First-principles data

Crystal & Space group & System & experiment & Functional & Remark & Result \\
\hline
EuNi2P2 & I4/mmm & - & bulk modulus 147.9 GPa (high-pressure powder XRD) & r²SCAN & - & K_0 115 GPa \\
Tl2CrNbCl6 & C2/m & - & - & r²SCAN & - & net magnetic moment μ 0.00 μB/atom \\
CaPd5SiAs2 & Cmcm & - & - & r²SCAN+rVV10 & - & net magnetic moment μ 0.00 μB/atom \\
Ga3Al & Pmn21 & - & - & r²SCAN & - & E_form 0.03 eV/atom \\
RbSbTeO6 & Imma & - & - & GGA-PBE & - & net magnetic moment μ 0.00 μB/atom \\
HgTl2S & R-3m & NSP calculation & - & r²SCAN+rVV10 & - & calculated density 9.18 g/cc; cohesive energy 2.39 eV/atom; density of states at the Fermi level 0.19 per eV per atom \\
MgCoFe4O8 & F-43m & start: HSE06 & - & spin-polarised G0W0 from HSE06 & - & separation between the conduction band edge and the lowest unoccupied d level in G₀W₀ starting from HSE06 0.00 eV \\
CsCr2F6 & C2/m & - & - & r²SCAN+U & the magnetic order is undecided & site magnetic moment (max.) 3.11 μ_B; saturation magnetic polarisation J_s 0.32 T; lowest energy among non-FM spin configurations, referenced to FM -1 meV per magnetic atom \\
Pb2TiReO6 & Imma & - & - & r²SCAN+U & - & net magnetic moment μ 0.19 μB/atom \\
gold oxychloride & R-3 & - & - & r²SCAN & - & calculated E_gap 1.30 eV \\
PdBi2 & Pa-3 & compare: structure & - & LDA against the same structure & - & LDA energy above the lower-energy polymorph in the trial report 49 meV atom⁻¹ \\
BeP2O4F4 & I-4 & - & - & HSE & - & calculated E_gap 8.31 eV \\
Co2Al3V5O20 & Cmcm & - & - & a learned potential, on a structure that the potential relaxed and DFT didn't & - & MLIP-relaxed volume (no DFT relaxation) 10.61 Å³/atom; formation energy from a machine-learning potential on its own relaxed structure without DFT relaxation -2.433 eV/atom; energy relative to competing phases from a machine-learning potential, on a geometry optimized with the potential but not with DFT 20 meV atom⁻¹ \\
WFeSi & Pnma & - & - & r²SCAN & - & net magnetic moment μ 0.00 μB/atom \\
Cu4B12S7 & F4132 & - & - & r²SCANh & - & calculated E_gap 1.22 eV \\
Ca3WO6 & P21/c & - & band gap 3.6 eV (powder, diffuse reflectance) & HSE & - & calculated E_gap 4.70 eV \\